Computed values

PBE gives ordered In<sub>0.5</sub>Ga<sub>0.5</sub>Se in P4/mmm, No. 123 (biaxially strained by +4.5% in the (001) plane) a volume of 25 Å³ per atom.

AM05 predicts that ordered Sc<sub>0.25</sub>Ga<sub>0.25</sub>Al<sub>0.5</sub>N in P3m1, No. 156 (P3m1-ordered, unlike-pair fraction 40%) has a volume of 12 Å³ per atom.

PET-OMat-S (machine-learned potential) predicts that ZrV<sub>3</sub>O<sub>8</sub> in C2/m, No. 12 (-2% uniaxial strain parallel to [010]) has a volume of 11 Å³ per atom.

PBEsol predicts that SrIrCd<sub>4</sub> in Pmma, No. 51 (biaxially strained by +3% in the (001) plane) has a volume of 24 Å³ per atom.

Tersoff (force field) predicts that SiO2 in C2 (-1% biaxial strain in the (001) plane) has a volume of 19 Å³ per atom. As measured, unstrained SiO2 (P3121) has a volume of 12.62 Å³/atom (diffraction).

PET-MAD-S 1.6 (machine-learned potential) gives Sr<sub>2</sub>AlTaO<sub>6</sub> in P4/mmm, No. 123 (-0.5% uniaxial strain parallel to [100]) an energy relative to the unstrained cell of 0.305 meV/atom and a uniaxial stress, positive in tension of -1.628 GPa.

PBE+U predicts that Ag<sub>5</sub>HgVO<sub>6</sub> in P-31c, No. 163 has a volume of 14 Å³ per atom.

PET-OMat-S (machine-learned potential) predicts that Au<sub>3</sub>In in Fm-3m, No. 225 has an energy of formation of -0.1 eV per atom.

MACE-MPA-0+D3(BJ) (machine-learned potential) gives Hf<sub>2</sub>ZrO<sub>6</sub> in P-3m1, No. 164 a volume of 11 Å³ per atom.

AM05 gives ordered Ge<sub>0.25</sub>Si<sub>0.75</sub>O<sub>2</sub> in C2, No. 5 (+2.4% axial strain along [010] at fixed cross-section) an energy relative to the unstrained cell of 1.312 meV/atom and a uniaxial stress, positive in tension of 1.310 GPa.

PBE predicts that YScSi<sub>2</sub>O<sub>7</sub> in C2, No. 5 (C2-ordered, unlike-pair fraction 100%) has a computed band gap of 4.7 eV.

PBEsol gives ordered Na<sub>0.5</sub>Li<sub>0.5</sub>NbO<sub>3</sub> in R3, No. 146 (biaxially strained by +2.4% in the (0001) plane) an energy relative to the unstrained cell of 7.256 meV/atom and a mean in-plane stress, positive in tension of 4.457 GPa.

LDA predicts that RbVCrO6 in Imma (at 4 GPa) has a volume of 12 Å³ per atom.

PBEsol predicts that Rh (under 10 GPa) has a density of states within about 0.2 eV of the Fermi level of 1.189 states/eV per atom, a mean Fermi velocity of 6.529 10⁵ m/s and a melting point of 2596 K. Experiment gives Rh (fcc, Fm-3m) at ambient pressure a melting point of 2239 K.

PBE gives wurtzite AlN in P63mc a lattice constant a of 3.132 Å, a lattice constant c of 5.024 Å, a density of 3.189 g/cm³, a mean distance to the nearest neighbour of 1.904 Å, a shortest distance from Al to its first shell of neighbours of 1.904 Å and a longest distance from Al to its first shell of neighbours of 1.916 Å. When AlN (P63mc) is measured, a = 3.11, c = 4.98 Å (wurtzite, 300 K) and the density is 3.3 g/cm³ (ceramic, AlN > 97%).

PBE gives ordered KTa<sub>0.5</sub>Nb<sub>0.5</sub>O<sub>3</sub> in Pm, No. 6 (biaxially strained by -4.5% in the (001) plane) a computed smallest direct gap of 2.625 eV.

revPBE predicts that TiO2 in P42/nmc has a computed band gap of 2.5 eV. Measurements on TiO2 (phase not stated) find a band gap of 3.2 eV (bulk).

r2SCAN predicts that MgCdZnO<sub>3</sub> in P2<sub>1</sub>, No. 4 (biaxially strained by -1.5% in the (001) plane) has a lattice constant a of 3.314 Å, a lattice constant b of 5.304 Å, a lattice constant c of 9.019 Å, a density of 5.329 g/cm³, a mean distance to the nearest neighbour of 1.997 Å and a shortest distance from Mg to its first shell of neighbours of 1.937 Å.

PET-OMAD-S (machine-learned potential) predicts that Zn<sub>3</sub>As<sub>2</sub> in Pn-3m, No. 224 (under 6 GPa) has a volume of 19 Å³ per atom. In the lab, Zn3As2 (Pn-3m) at ambient pressure shows a volume of 19.61 Å³/atom (diffraction).

PBE gives ordered ZnS<sub>0.25</sub>Se<sub>0.25</sub>Te<sub>0.5</sub> in Pm, No. 6 (under 1.5 GPa) a lattice constant a of 5.795 Å, a lattice constant b of 4.130 Å, a lattice constant c of 8.281 Å, a density of 5.260 g/cm³, a mean distance to the nearest neighbour of 2.451 Å and a mean distance from the Zn site to its 4 nearest neighbours of 2.530 Å.

PBE predicts that NiAs-type MnSe (-1% uniaxial strain parallel to [1-100]) has a volume of 19 Å³ per atom. Experiment gives unstrained MnSe (P63mc) a volume of 24.70 Å³/atom (diffraction).

PBEsol gives Ge<sub>5</sub>Si<sub>2</sub>C<sub>3</sub> in Cm, No. 8 (under 4 GPa) a volume of 13 Å³ per atom.

Tersoff (force field) predicts that GeSi<sub>2</sub> in P-3m1, No. 164 (biaxially strained by -2.4% in the (0001) plane) has an energy relative to the unstrained cell of 15.90 meV/atom and a mean in-plane stress, positive in tension of -5.223 GPa.

MACE-MPA-0 (machine-learned potential) predicts that ordered Cd<sub>0.5</sub>Mg<sub>0.5</sub>SnO<sub>3</sub> in R3, No. 146 (biaxially strained by -2.4% in the (11-20) plane) has a volume of 12 Å³ per atom.